## orthorhombic HfMoAl in #38
DFT-r2SCAN results
enthalpy of formation: -0.35 eV per atom

## tetragonal BiCrO4 in #141
DFT-r2SCAN results
enthalpy of formation: -1.68 eV per atom

## TaRhGa in P-62m
DFT-r2SCAN results
enthalpy of formation: -0.57 eV per atom

## hexagonal Mg3Ir in #194
DFT-r2SCAN results
enthalpy of formation: -0.34 eV per atom

## stannite Cu2ZnSnS4
DFT-r2SCAN results
enthalpy of formation: -0.57 eV per atom
experiment: Cu2ZnSnS4 (I-4): formation enthalpy -467.6 kJ/mol, or -0.6058 eV/atom

## tetragonal Pd4Au5 in #139
DFT-r2SCAN results
enthalpy of formation: -0.10 eV per atom

## orthorhombic Pr3SbTe2 in #71
DFT-PBEsol results
enthalpy of formation: -1.41 eV per atom

## FeSi-type ZrSb
DFT-r2SCAN results
enthalpy of formation: -0.81 eV per atom